DFT results

Compound; Space group; Functional; V/N [Å3/atom]; lab value
monoclinic B2H6; No. 14; r²SCAN+D4; 9.0; volume = 9.92 Å³/atom (diffraction)